LiBa4Ga5Se12 (P-421c) by BLYP → formation energy -1.27 eV/atom
tetragonal Ag$_2$Gd (I4/mmm) by r²SCANh → volume 21.8 Å³/atom; vs observed: volume 21.84 Å³/atom (diffraction)
spinel mercury chromium selenide by r2SCAN → volume 22.7 Å³/atom
full-Heusler MnCo$_2$Si by BEEF-vdW → volume 11.2 Å³/atom; vs observed: volume 11.09 Å³/atom (diffraction)